Computed values

HSE06 predicts that the (11-20) ordered Ga0.4Al0.6P surface (space group No. 160) (7.7 Å thin film) has a theoretical lowest direct bandgap of 2.312 eV.
HISS predicts that the (11-20) surface of OsTlO3 (space group R-3) (10.9 Å film) (remark: doubtful: the gap is so narrow that the bands may be crossed or inverted) has a theoretical lowest direct bandgap of 0.126 eV.
HSE06 gives a slab cut parallel to the (110) plane of InP (ca. 10 Å thick, outermost phosphorus exchanged for antimony) a theoretical lowest direct bandgap of 1.132 eV.
r²SCAN predicts that the (010) Cu2SnS3 surface (space group No. 44) (11.4 Å thin film) (remark: doubtful: the gap is so narrow that the bands may be crossed or inverted) has a theoretical lowest direct bandgap of 0.145 eV.
PBEsol predicts that the (10-11) WN2 surface (space group No. 181) (15.8 Å thin film) has a theoretical lowest direct bandgap of 0.256 eV.
HSEsol gives a slab cut parallel to the (110) plane of Cs2NaScH6 (ca. 9 Å thick, outermost hydrogen exchanged for bromine) a theoretical lowest direct bandgap of 2.242 eV.
GW (G0W0@r2SCAN) predicts that the (10-11) ilmenite-type ZnGeO3 surface (space group No. 148) (8.2 Å thin film) has a theoretical lowest direct bandgap of 4.528 eV.
HSE06 predicts that the (111) surface of Ca2RuH6 (space group Fm-3m) (16.4 Å film) has a theoretical lowest direct bandgap of 3.871 eV.
rVV10 predicts that PoHgSe2 (space group No. 12) (remark: doubtful: the gap is so narrow that the bands may be crossed or inverted) has a theoretical lowest direct bandgap of 0.320 eV.
HSE06 gives the (110) surface of Sr2AuBi (space group Fm-3m) (13.9 Å film) a theoretical lowest direct bandgap of 0.376 eV.
PBEsol gives the (110) InSnI3 surface (space group No. 12) (12.9 Å thin film) a theoretical lowest direct bandgap of 1.542 eV.
GAM predicts that BaAgSb (space group No. 109) has a theoretical lowest direct bandgap of 0.327 eV.
r²SCAN predicts that the (010) surface of Cs2Al2P2S (space group C2/m) (9.9 Å film) has a theoretical lowest direct bandgap of 2.022 eV.
HSE06 predicts that the (110) MgZrNi2Bi2 surface (space group No. 122) (10.9 Å thin film) has a theoretical lowest direct bandgap of 0.204 eV.
vdW-DF predicts that the (11-20) surface of CdInPSe (space group R3m) (8.4 Å film) has a theoretical lowest direct bandgap of 1.480 eV.
r2SCAN+D3(BJ) gives a freestanding sheet of ordered GaTe0.5Se0.5 (space group No. 156) (1L) a theoretical lowest direct bandgap of 1.727 eV. In experiments on GaTe0.5Se0.5 (alloy, monoclinic, C2/m), the band gap is 1.8 eV (nanostructure, photoluminescence).
HISS predicts that the (11-20) surface of InAlAsSb (space group R3m) (8.6 Å film) has a theoretical lowest direct bandgap of 2.004 eV.
HSE06 predicts that GeO2 (space group No. 9) has a theoretical lowest direct bandgap of 5.538 eV. Experiment gives GeO2 (rutile, P42/mnm) a band gap of 4.68 eV.
HSE06 gives the (11-20) Cs3Rb2CuSb2 surface (space group No. 166) (12.5 Å thin film) a theoretical lowest direct bandgap of 0.790 eV.
HSE06 predicts that the (10-10) surface of Na3Sr3Sb2Bi (space group P-62m) (7.1 Å film) has a theoretical lowest direct bandgap of 0.662 eV.
HSE06 predicts that the (0001) hexagonal YH3O3 surface (space group No. 176) (5.2 Å thin film) has a theoretical lowest direct bandgap of 5.385 eV.
r²SCAN gives PbCdSnS3 (space group P3m1) a theoretical lowest direct bandgap of 0.733 eV.
LDA gives the (100) In3PAs2 surface (space group No. 44) (6.4 Å thin film) a theoretical lowest direct bandgap of 0.896 eV. When bulk In3PAs2 (alloy, F-43m) is measured, the band gap is 0.7 eV (0 K, transmission edge and photoluminescence).
BEEF-vdW predicts that Hg2Zn3S4Se (space group No. 8) has a theoretical lowest direct bandgap of 0.751 eV.